Simulation summary

## TaAuPtNi (I-4m2)
r2SCAN results
cell volume per atom: 14.9 Å³ per atom

## Sr3Sc2O6 (I4/mmm), +1.2% (001) biaxial strain
PBEsol results
cell volume per atom: 15.0 Å³ per atom

## ordered Hg0.4Zn0.6Se0.8Te0.2 (R3m), +1% (0001) biaxial strain
BEEF-vdW results
cell volume per atom: 28.7 Å³ per atom

## BeZn2Te3 (P3m1)
PET-MAD-S 1.6+D3(BJ) (machine-learned potential) results
cell volume per atom: 26.1 Å³ per atom

## CrMoPd8 (P4/m)
PBEsol results
remark: not the ground state
cell volume per atom: 14.4 Å³ per atom

## ordered Rb0.5K0.5ClF (Cmcm)
PBEsol results
cell volume per atom: 23.1 Å³ per atom

## GdScO2 (R-3m), at 4 GPa
optB86b-vdW+U results
cell volume per atom: 16.8 Å³ per atom

## Ba2TlVO6 (I4/m)
r2SCAN0+SOC results
remark: doubtful
cell volume per atom: 13.6 Å³ per atom

## BeCd3Se4 (I-42m)
HSE06 results
cell volume per atom: 25.4 Å³ per atom

## CaPt2GaSi (I4mm)
PET-OMat-S (machine-learned potential) results
cell volume per atom: 18.3 Å³ per atom

## CaSnTe2 (P4/mmm)
SOGGA11 results
cell volume per atom: 31.6 Å³ per atom

## diamond-cubic Ge (Fd-3m), at 1 GPa
vdW-DF-cx results
cell volume per atom: 22.6 Å³ per atom
observed: Ge (Fd-3m) at ambient pressure: volume = 22.63 Å³/atom (diffraction)